First-principles data

[PBEsol] FeLiP (space group P4/nmm), chromium atom occupying an iron lattice site, 25% Cr doping: density of states within about 0.4 eV of the Fermi level = 0.670 states/eV per atom, spin polarisation near the Fermi level = -24.36 %, net spin moment of the cell = 1.697 μB, largest spin moment on one atom = 0.543 μB
[r²SCAN] CoNiSi4 (space group C2/m), (001) surface plane, 12.9 Å thick (remark: doubtful: it includes the strain energy of another functional's geometry): surface energy = 2.0 J/m²
[revPBE] IrPtAg2 (space group Pmm2): magnetic moment = 0.1 μB per atom
[PBE+D3(BJ)] MoSe4W (space group P-6m2), neutral molybdenum vacancy, 24-atom supercell: mean outward shift of the defect site's first shell of neighbours = -0.069 Å, largest shift of a host atom = 0.069 Å
[PBE+D3(BJ)] OS2Sb2 (space group P4/nmm): volume = 20 Å³ per atom; vs lab value: OS2Sb2 (P-1): volume 21.36 Å³/atom (diffraction)
[rev-vdW-DF2] Sn2SbS2I3 (space group Cmc21), sheet, 2 layers: mean distance to the nearest neighbour = 2.766 Å, height between the outermost atoms = 14.08 Å, mean spacing of the layers = 7.332 Å
[PBE] ferroelectric NNaO2, (110) surface plane, 9.1 Å thick: ionization energy = 5.7 eV
[PBE+rVV10L] wurtzite AlP, (11-20) surface plane, 3.9 Å thick: electron affinity = 3.8 eV
[mBJ] Lu2NbO8Ta (space group P2), neutral tantalum-on-lutetium antisite (site 1 of 2), 24-atom supercell: calculated widest gap near the Fermi level = 3.444 eV, calculated gap between filled and empty levels = 0.653 eV
[PBE+D3] AlAs2Ga2InSb2 (space group Pm): formation energy = -0.2 eV per atom
[LDA] SnGeBi4Te8 (space group C2/m): volume = 32 Å³ per atom
[PET-OMat-S (machine-learned potential)] InSb (space group Pa-3), (001) surface plane, 7.9 Å thick: surface energy = 0.3 J/m²
[LDA] Sr2SnS4 (space group Ama2), Cl substituting for S (5-fold site), 6.25% Cl: calculated widest gap near the Fermi level = 1.069 eV, calculated gap between filled and empty levels = 0.057 eV
[RPBE] bcc W, substitutional zinc atom, 1 of 32 replaced: density of states within about 0.4 eV of the Fermi level = 0.436 states/eV per atom
[PBE] heazlewoodite (Ni3S2): volume = 13 Å³ per atom; vs lab value: volume 13.60 Å³/atom (diffraction)
[PBE+D3(BJ)] BaBe3O4 (space group P-62c), neutral beryllium vacancy (4-fold site), 64-atom supercell: net spin moment of the cell = 2 μB, largest spin moment on one atom = 0.270 μB
[PBE+D4] alpha-ClCs (space group Pm-3m) (remark: doubtful: it includes the strain energy of another functional's geometry): formation energy = -2.1 eV per atom; vs lab value: formation enthalpy -443.1 kJ/mol (298.15 K, evaluated thermochemical data)
[PBE] K2NaAlAsP (space group Ima2): bulk modulus = 23 GPa
[PBEsol] fcc Co, (111) surface plane, 8.0 Å thick: mean distance to the nearest neighbour = 2.389 Å, distance between the film's outermost nuclei = 5.906 Å, shortest distance between two atoms = 2.389 Å
[PBEsol] HfPtSi (space group Pnma): lattice constant a = 6.523 Å, lattice constant b = 3.871 Å, lattice constant c = 7.499 Å; vs lab value: a = 6.544, b = 3.88, c = 7.5 Å (X-ray diffraction, on the paper's own axes)
[PET-OMAD-S (machine-learned potential)] C4Ge5Si (space group Cm): volume = 13 Å³ per atom
[PBEsol] AgBr2Cu (space group R3m), (11-20) surface plane, 6.1 Å thick: electron affinity = 4.1 eV
[TPSS] Cu2O5S2Sc2Sr3 (space group I4/mmm), arsenic atom occupying a sulfur lattice site, 1 of 4 replaced (remark: doubtful): net spin moment of the cell = 0.146 μB, largest spin moment on one atom = 0.021 μB
[PBEsol] B2Sc6SnTl (space group Fm-3m): formation energy = -0.5 eV per atom